DFT results

O12Si3Te2 [R-3, No. 148] / DFT (r2SCAN) / calculated density 3.92 g cm⁻³ / energy relative to the most stable decomposition products 42 meV/atom / cohesion energy 5.09 eV atom⁻¹
Sc7Si12 [P6/m, No. 175] / DFT (PBEsol) / calculated density 3.42 g cm⁻³ / density of states at the Fermi level 0.37 per eV per atom
Dy6O12Re [P21/c, No. 14] / hybrid DFT (HSE06) (remark: 4f levels left out) / computed E_g^dir 2.19 eV
α′-gallium(III) sulfide [Cc, No. 9] / r2SCAN+rVV10 / V/N 21.4 Å³/atom [experiment: volume = 21.34 Å³/atom (294 K, diffraction)]
In2MoS2 [R-3m, No. 166] / vdW-DF-cx / calculated density 6.21 g cm⁻³ / energy relative to the most stable decomposition products 33 meV/atom / density of states at the Fermi level 0.32 per eV per atom
C10MgSi10 [P3m1, No. 156], temperature: 300 / DFT (r2SCAN) / maximum directional lattice thermal conductivity at room temperature from the Boltzmann transport equation with r2SCAN 146.03 W m⁻¹ K⁻¹ / average LTC at room temperature excluding isotope scattering, from r2SCAN Boltzmann transport calculations 132.79 W m⁻¹ K⁻¹ / τ_4ph⁻¹/τ_tot⁻¹ for heat-carrying modes (r2SCAN-BTE, T = 300 K) 3.4 % / phonon mean-free-path at a normalised accumulated thermal conductivity of 0.5 at room temperature (Peierls–Boltzmann equation, r²SCAN) 102.8 nm / lattice contribution to the thermal conductivity along a at room temperature (Boltzmann transport, r2SCAN functional) 146.03 W m⁻¹ K⁻¹ / r2SCAN lattice thermal conductivity κ_L in the b direction at room temperature from the phonon Boltzmann equation 146.03 W m⁻¹ K⁻¹
Ag2PdPtS4 [C2/m], temperature: 300 / Boltzmann equation in the hybrid HSE06 / orientationally averaged κ_ph at room temperature from the BTE with HSE06 force constants 11.71 W m⁻¹ K⁻¹ / smallest eigenvalue of the HSE06 κ_l tensor at room temperature 5.67 W m⁻¹ K⁻¹ / κ_L,max/κ_L,min (HSE06, 300 K) 3 / mean phonon Γ/ω (HSE06, 300 K) 1.5 % / HSE06 BTE fraction of phonon thermal conductivity arising from intermode tunneling at room temperature 0.81 %
AsGeLaO6 [P-6c2, No. 188], temperature: 300 / Boltzmann equation in PET-MAD, on a structure that the potential relaxed and DFT didn't / coherence (tunnelling) conductivity normalised to total κ_L at room temperature (BTE, MLIP force constants) 3.43 % / Γ_4ph/Γ_total of heat-carrying modes (300 K, BTE, ML potential) 4.4 % / Λ_50 at room temperature (phonon BTE, MLIP) 32.7 nm / BTE-calculated a-axis lattice thermal conductivity κ_L at room temperature using a machine learning potential (MLP) 12.62 W m⁻¹ K⁻¹ / κ_lat along the b axis at room temperature from the phonon Boltzmann equation with a machine-learned potential 12.62 W m⁻¹ K⁻¹ / lattice thermal conductivity along the c axis at room temperature (BTE, MLIP) 9.41 W m⁻¹ K⁻¹
Ca2O8Ti3 [R-3m, No. 166] / r2SCAN+rVV10 / V/N 12.2 Å³/atom
molybdenum(VI) oxide-II, orbitals: Mo O / r2SCAN+rVV10 / exfoliation energy per unit area 25.2 meV/Å² / Mo s-projected share of the highest occupied states of the isolated monolayer 0.00 % / Mo d-orbital contribution to the VBM of an isolated layer 1 % / O s-projected share of the highest occupied states of the isolated monolayer 0.00 % / O p contribution to the monolayer valence band maximum 99 % / Mo s contribution to the monolayer conduction band minimum 0.00 %
Te2Tl [P-3m1, No. 164] / DFT (r2SCAN) / r.m.s. velocity on the Fermi surface 10.12 10⁵ m/s
RhSnZr [F-43m, No. 216] / DFT (r2SCAN) / total magnetic moment per atom 0.00 μB/atom
cubic indium(III) oxide / r2SCANh / V/N 13.0 Å³/atom [experiment: volume = 12.94 Å³/atom (diffraction)]
AlNi4Zn3 [I4/mmm, No. 139], spin-orbit: if heavy / phonons alone in r2SCAN, at 300 K / phonon-limited electrical resistivity at room temperature 4.76 micro-ohm cm / r2SCAN electron mean free path at room temperature, including any spin-orbit correction 23.7 nm
As3GeMoNb [Cm, No. 8] / DFT (r2SCAN) / formation energy from the elements -0.38 eV atom⁻¹
As2Ge2Se [Cmc21, No. 36], temperature: 600, bands: hse06, carriers: electrons, doping: 19 / r2SCAN's bands fitted to HSE06's (with spin-orbit coupling) / band gap used in the calculation (HSE06 with spin-orbit coupling) 0.66 eV